DFT results

compound; space group; case; method; remark; work function φ [eV]; observed
InTe; -; Pb at the In position in a sheet, 25% Pb; r²SCAN+D3(BJ); doubtful: the k-mesh, or the interpolation on it, may be too coarse; 4.55; -
Ti; P6/mmm; (10-10) surface, 12.9 Å film; DFT-LDA; -; 3.86; Ti (P63/mmc): work function 4.1 eV (photoelectric)
CoNi₂Cu; P4mm; (110)-oriented surface, 5.3 Å film; DFT (PBE); -; 4.76; -
PtNi2; I4/mmm; (110) surface, 3.7 Å film; DFT (PBEsol); -; 5.44; -
ZrTiC₂; P4/mmm; (110)-oriented surface, 6.8 Å film; DFT (PBE); -; 3.97; -
FeTi₂S₄; C2/m; (001)-oriented surface, 5.1 Å film; DFT (PBEsol); doubtful; 5.15; -
TiS₂; P3̄m1; nanosheet, 2 layers; DFT-LDA; -; 6.09; -
Cs₂TaCl₆; Fm3̄m; (111)-oriented surface, 18.4 Å film; DFT (PBE); -; 3.22; -
lautite (CuAsS); Pnma; (010) surface, 7.7 Å film; DFT-LDA; -; 5.13; -
Ni3Sn4; C2/m; (001) surface, 5.0 Å film; DFT (PBEsol); -; 4.43; -
PtCuAl₂; P2₁; (001)-oriented surface, 4.8 Å film; AM05; -; 4.46; -
LaIrGe₃; I4mm; (100)-oriented surface, 8.9 Å film; rev-vdW-DF2; -; 4.17; -
Nb₂WMo₂; R3̄m; (0001)-oriented surface, 13.8 Å film; DFT (PBE); -; 3.97; -
VPtNi; Imm2; (010)-oriented surface, 5.5 Å film; DFT (PBE); -; 4.49; -
4Hc-TaSe₂; -; nanosheet, 2 layers; rev-vdW-DF2; -; 5.59; TaSe2 (P63/mmc): work function 5.5 eV (film, 4 layers, in-situ ultraviolet photoemission)
CoPt2Ni; Pmmm; (110) surface, 6.4 Å film; DFT (PBEsol); -; 5.38; -